Simulation summary

[PET-OMAD-S (machine-learned potential)] YSc3P4 [R-3m]: ΔE_f = -1.57 eV atom⁻¹
[DFT-LDA] InAlAsSb [Pmm2]: cell volume per atom = 27.5 Å³/atom
[DFT-LDA] PbSi5C5Sn [P3m1], +0.8% biaxial strain in the (0001) plane: N(E) within ~0.4 eV of E_F = 0.138 states/eV per atom
[DFT-LDA] Zr2STe3 [P-3m1]: calculated bandgap = 0.00 eV
[RPBE] SiC [P3m1], at 4.5 GPa: calculated lowest direct band-gap energy E_dir = 2.889 eV [experiment: SiC (cubic, F-43m) at ambient pressure: smallest direct gap 6.0 eV (300 K)]
[HSE06@PBE] ilmenite NaNbO₃, +2% strain applied along the [112̄0] axis: calculated bandgap = 5.91 eV [experiment: unstrained NaNbO3 (Pbcm): band gap 3.26 eV]
[PET-MAD-S 1.6 (machine-learned potential)] fluorite-type CoSi₂: bulk modulus = 165 GPa [experiment: CoSi2 (Fm-3m): bulk modulus 158 GPa (298 K, 660 Å film on Si(100), from fitted C11 and C12, Brillouin scattering)]
[DFT (PBEsol)] Y₂SiWO₈ [I4̄, no. 82], +1% strain applied along the [001] axis: cell volume per atom = 11.5 Å³/atom
[PET-OMat-S (machine-learned potential)] RuNiCo₂ [P4/mmm, no. 123]: ΔE_f = 0.15 eV atom⁻¹
[RPBE] BiSn [Fm-3m], +2% uniaxial strain along [110], other dimensions held: strain energy = 2.558 meV atom⁻¹, uniaxial normal stress (compression negative) = 1.195 GPa
[DFT (PBEsol)] TiSi2C3 [P3m1], at 20 GPa: N(E) within ~0.2 eV of E_F = 0.304 states/eV per atom
[DFT (PBE)] TiMoN₂ [P6₃/mmc, no. 194], +1% biaxial strain parallel to (0001): N(E) within ~0.2 eV of E_F = 0.612 states/eV per atom
[WC] PtMnO₂ [P4/mmm, no. 123]: net magnetic moment μ = 0.00 μB/atom
[LDA (VWN)] MgZnSe2 [R3m]: m_e* = 0.12 m_e
[PW91] perovskite CsCdF₃: calculated bandgap = 3.40 eV
[MEAM (force field)] Co [Fm-3m]: bulk modulus = 195 GPa [experiment: bulk modulus 182 GPa (300 K)]
[DFT-LDA] MnFeBr₄, free-standing 2D crystal, +1% in-plane uniaxial strain perpendicular to the shortest lattice vector: net magnetic moment μ = 1.50 μB/atom
[GW (G₀W₀@PBEsol)] chalcopyrite NaPN₂ [I4̄2d, no. 122], -1.6% biaxial strain parallel to (001): calculated lowest direct band-gap energy E_dir = 6.682 eV
[vdW-DF-C09] Cd2AgIn [F-43m]: lowest Γ-point phonon frequency excluding acoustic modes (imaginary reported as negative) = 91.72 1/cm
[DFT (PBEsol)] SnPbSe₂ [R3̄m, no. 166]: lattice parameter a = 4.260 Å, length of lattice vector c = 20.89 Å, ρ = 7.343 g/cc, average nearest-neighbor distance ⟨d_NN⟩ = 2.997 Å, shortest bond length from Sn to its first coordination sphere = 2.980 Å, maximum first-shell bond length around tin = 2.980 Å
[DFT (PBEsol)] WMnO₄ [Cmmm, no. 65], fixed CrMnO₄ cell: net magnetic moment μ = 0.36 μB/atom
[PET-MAD-S 1.6 (machine-learned potential)] anti-CdCl2-type Cs₂O, -1.2% biaxial strain parallel to (0001) (remark: doubtful: it relaxed to a cell whose proportions differ from the given one's by over 8%): lowest Γ-point phonon frequency excluding acoustic modes (imaginary reported as negative) = 52.49 1/cm
[PET-MAD-S 1.6 (machine-learned potential)] SnSi2 [Imma]: shear modulus (VRH average) = 37.70 GPa, polycrystalline Young's modulus (Hill) = 95.40 GPa
[GW (G₀W₀@PBE)] ordered Ge₀.₂₅Si₀.₇₅ [R3m, no. 160], +1.2% biaxial strain parallel to (0001): calculated lowest direct band-gap energy E_dir = 1.424 eV
[PET-MAD-S 1.6 (machine-learned potential)] Ga6P2AsSb3 [Pm], -1.6% biaxial strain in the (001) plane: cell volume per atom = 24.2 Å³/atom
[r2SCAN meta-GGA] Rb4MgCo3F12 [Im-3m]: maximum atom-resolved spin moment = 2.750 Bohr magnetons
[DFT (PBE)] WNbTe₄ [P6̄m2, no. 187], under an applied pressure of 4 GPa: N(E) within ~0.2 eV of E_F = 0.563 states/eV per atom
[DFT (PBE)] Ir₃Al [P3̄m1, no. 164]: N(E) within ~0.4 eV of E_F = 0.737 states/eV per atom
[r2SCAN meta-GGA] AlCo₂Ni [P2₁/m, no. 11]: net magnetic moment μ = 0.85 μB/atom
[r2SCAN meta-GGA] TaNbO₅ [Pm, no. 6], +1% biaxial strain parallel to (001) (remark: doubtful): m_e* = 0.47 m_e
[MACE-MPA-0 (machine-learned potential)] CuBiO2 [P3m1]: ΔE_f = -0.75 eV atom⁻¹
[r2SCAN meta-GGA] C [Ia3̄, no. 206]: calculated bandgap = 2.68 eV [experiment: C (diamond, Fd-3m): band gap 5.3 eV (0 K)]